DFT results

compound; space group; system; functional; remark; result; expt.
hexagonal SrNi3Ge2 (strontium nickel germanide); P63/mmc; -; r²SCAN; -; E_form -0.46 eV per atom; -
monoclinic Ag2ZrTe3 (silver zirconium telluride); C2/m; -; HSE; -; computed bandgap 0.96 eV; -
cubic intermetallic Zr3In (211); Pm-3m; -; r²SCAN; -; surface energy per unit area 1.83 J m⁻²; -
cubic intermetallic Y4CoGa12; Im-3m; -; revTPSS; -; "density ρ 6.88 g/cm^3; DOS(E_F) 0.29 per eV per atom"; -
trigonal InSiS3 (10-10); P-31m; slab: large; the study of adsorption in HSE06+D4 (starting from r2SCAN's structures); -; ΔE_H* (HSE06+D4) 0.30 eV; -
monoclinic Pb5HfTi4O15 (lead hafnium titanium oxide); Cm; -; r2SCAN+U; -; bulk modulus 83 GPa; -
tetragonal CaCo2As2 (calcium cobalt arsenide); I4/mmm; -; revTPSS; -; "density ρ 6.45 g/cm^3; DOS(E_F) 0.52 per eV per atom"; -
trigonal Ge2As2Se5; P-3m1; hydrogen interstitial; the study of a defect (r2SCAN+rVV10, against HSE06's band edges); -; defect formation energy for a midgap Fermi level, minimized over the allowed atomic chemical potentials 0.69 eV; -
cubic AlKO2; -; -; r2SCAN+rVV10; -; bulk modulus 101 GPa; -
In2S3; I41/amd; -; r²SCAN; -; bulk modulus 57 GPa; bulk modulus 57 GPa (powder, 300 K, synchrotron X-ray diffraction in a diamond anvil cell)
cubic Laves phase Pt2Ca; -; -; RPBE; +0.75 eV on another face; adsorption energy of CH3 calculated with the RPBE functional -0.07 eV; -
Cu2CdGeTe2S2; Fmm2; -; HSE; -; computed bandgap 0.80 eV; -
Bi2MoO6; Cmce; -; r²SCAN; -; "density ρ 8.41 g/cm^3; energy relative to competing phases 59 meV/atom; cohesive energy per atom 4.71 eV per atom"; Bi2MoO6 (γ''): density 7.85 g/cm³ (X-ray density, X-ray diffraction)
ruthenarsenite (RuAs); -; -; r²SCAN; -; "density ρ 9.60 g/cm^3; energy relative to competing phases 32 meV/atom; cohesive energy per atom 4.89 eV per atom; DOS(E_F) 0.17 per eV per atom"; -
tetragonal Fe4Ni15Si (iron nickel silicide); P4/mmm; -; r²SCAN; -; bulk modulus 216 GPa; -
monoclinic GeC6As2H18Cl4; P21/c; -; r2SCAN+rVV10; -; V/N 11.5 Å3/atom; -
Cd4ZnO5; R3m; interstitial B; r²SCAN; may include the filling of a band; binding energy E_b of one inserted B atom 2.24 eV; -
cubic In3AlP4 (indium aluminum phosphide); P-43m; hydrogen interstitial; r2SCAN, against HSE06's band edges; -; "donor level below the CBM 0.71 eV; distance of the deepest charge transition level from the closer band edge 0.71 eV; acceptor level above the VBM 1.30 eV; E_f(H_i⁺, E_F = E_VBM) 0.74 eV"; -
chalcopyrite CuGaS2; I-42d; -; HSE; -; computed bandgap 2.15 eV; band gap 2.43 eV
benitoite (TiBaSi3O9); -; spin polarization neglected; r2SCAN+U; -; E_form -3.27 eV per atom; -
tetragonal AlSr2O3Br; P4/nmm; -; r²SCAN; -; bulk modulus 43 GPa; -
orthorhombic NbFeB3 (niobium iron boride); Cmcm; (131) facet; r²SCAN; on (131), O next to Nb, H to B and Nb; "r2SCAN E_act for H2O_ads dissociation 0.83 eV; dissociative adsorption barrier of gas-phase H2O (r2SCAN) 0.04 eV; r2SCAN saddle-point energy for H2O dissociation 0.037 eV"; -
Zr3Cu4Ge6; I4/mmm; interstitial H; r²SCAN; -; "binding energy E_b of one inserted H atom -0.63 eV; relaxation volume of one H interstitial 3.6 Å³; change in the cell's net magnetic moment due to a single hydrogen interstitial 0.00 μB"; -
TaNb2B4; Immm; -; r²SCAN; -; total magnetic moment per atom 0.00 μB per atom; -